First-principles data

## Ni2 Th1 [#191]
r2SCAN+rVV10 results
volume: 17.9 Å³ per atom
observed: volume 17.50 Å³/atom (diffraction)

## tungsten sulfoselenide (WSeS) [#187], (0001)-plane biaxial strain: +2.4%
HSE06@PBE results
calculated smallest direct gap: 1.663 eV
observed: WSeS (alloy, P63/mmc): optical gap 1.77 eV (1 layer, micro-photoluminescence peak)

## CdMg6Se3Te4 [R3m]
PET-OMat-S (machine-learned potential) results
formation energy: -0.95 eV per atom

## α-sodium disulfide, 0.5 GPa
DFT-PBE results
remark: without LO-TO splitting
highest zone-center phonon frequency: 462 cm⁻¹
observed: NaS (P63/mmc) at ambient pressure: highest zone-centre phonon 450 cm⁻¹ (powder, Raman)